Simulation summary

Within DFT-PBE, CsKH$_6$SnO$_6$ (No. 146) is found to have a formation energy per atom of -1.30 eV/atom.

Within PBE+D3(BJ), LiHg (No. 187) (remark: doubtful: it includes the strain energy of another functional's geometry) is found to have a formation energy per atom of -0.28 eV/atom. Experiment gives LiHg (Pm-3m) a formation enthalpy of -87 kJ/mol (291 K, thermochemical data quoted from Bichowsky and Rossini).

CoPd$_3$Si$_4$ (No. 6) was studied in DFT-PBEsol, where its average volume per atom equals 13.7 A^3/atom.

Cu$_2$InAlO$_4$ (No. 12) was studied in DFT (LDA) (remark: doubtful), where its hole effective mass m$_h$* harmonically averaged over directions equals 3.090 m_e.